Computed values

Crystal & Symmetry & System & Functional & Result & measured \\
\hline
Ni4GeO6 & Pmma, #51 & - & HSE06 & volume per atom 9.8 A^3/atom & - \\
BiSb2AsO6 & P-1, #2 & - & r²SCAN & calculated electronic band gap 2.88 eV & - \\
double perovskite Ba2ScSbO6 & - & - & r²SCAN & calculated electronic band gap 4.19 eV & band gap 4.2 eV (powder, diffuse reflectance) \\
Ti9Si12Se2S & I-4m2, #119 & - & r²SCAN & heat of formation -0.76 eV/atom & - \\
GeAs2O7 & P21/c, #14 & - & r2SCAN+rVV10 & me* 0.49 m0 & - \\
GdIn13Se21 & P3, #143 & (0001) surface & r2SCAN+rVV10 & γ_surf 0.13 J/m2 & - \\
Ti2AuGa5 & P4/mmm, #123 & (112) surface & RPBE & H adsorption energy (RPBE) 0.04 eV & - \\
CaV3O6 & P42/nmc, #137 & - & r²SCAN & volumetric mass density 4.66 g cm⁻³; signed distance to the hull of all other phases (positive above) 37 meV/atom; atomization energy per atom 6.12 eV/atom; DOS(EF) 0.34 per eV per atom & - \\
alpha-quartz BeF2 & P3121 & - & HSE06 & calculated minimum vertical gap between the valence and conduction bands 11.17 eV & - \\
In3SbSe3 & Pm & - & r2SCAN+rVV10 & volume per atom 31.4 A^3/atom & - \\
GaAl3O6 & R3, #146 & (01-12) surface & r2SCAN+rVV10 & γ_surf 2.08 J/m2 & - \\
Ba2MnPt2 & P-3m1 & (0001) surface & r2SCAN+rVV10 & work function φ 2.67 eV & - \\